According to revPBE, tetragonal GeO2 ((110) in-plane biaxial strain of +2.25%, no out-of-plane cell relaxation) has a calculated smallest valence-to-conduction band gap at the same k-point of 0.688 eV. In the lab, unstrained GeO2 (rutile, P42/mnm) shows a band gap of 4.6 eV (single crystal, spectroscopic ellipsometry).
At the HSE06@PBE level, spinel Ga2ZnO4 in Fd-3m shows a calculated smallest valence-to-conduction band gap at the same k-point of 4.131 eV.
At the WC level, Cd2CaP2 in P-3m1 (ε_[11-20] = -0.8%, uniaxial) shows a calculated smallest valence-to-conduction band gap at the same k-point of 0.823 eV. In the lab, unstrained Cd2CaP2 (P-3m1) shows a band gap of 1.58 eV (powder, photoluminescence).
According to HSE06@PBE, MgGeO2 in Cmc21 has a calculated smallest valence-to-conduction band gap at the same k-point of 3.361 eV.
At the PBE0@PBE level, Sr2HfZrO6 in P4/mmm (at 4 GPa) shows a calculated smallest valence-to-conduction band gap at the same k-point of 6.409 eV.
According to GW (G0W0 from PBE), SnO2 in P42/nmc (fixed ZrO2 cell) has a calculated smallest valence-to-conduction band gap at the same k-point of 2.030 eV. Experimentally, unstrained SnO2 (P42/mnm) has a band gap of 3.6 eV (bulk).
At the DFT-LDA level, CuAsPCl in P3m1 (fixed CuSbPCl cell) shows a calculated smallest valence-to-conduction band gap at the same k-point of 0.495 eV.
At the HSE06 hybrid DFT level, ZrCe2O6 in P-3m1 (-0.8% equibiaxial strain in (0001)) shows a calculated smallest valence-to-conduction band gap at the same k-point of 3.337 eV.
According to GW (G0W0 from PBE), ordered GeS0.25Se0.75 in Pmm2 has a calculated smallest valence-to-conduction band gap at the same k-point of 0.913 eV.
According to DFT-LDA, TiZrPb2O6 in Pmm2 has a calculated smallest valence-to-conduction band gap at the same k-point of 2.257 eV.
According to DFT (PBE), Na2SbNbO6 in R-3 has a calculated smallest valence-to-conduction band gap at the same k-point of 2.874 eV.
At the DFT (PBE) level, sphalerite (ZnS) (ε_[111] = +0.75%, uniaxial) shows a calculated smallest valence-to-conduction band gap at the same k-point of 2.181 eV. In experiments on unstrained ZnS (zincblende, F-43m), the band gap is 3.66 eV (300 K, direct).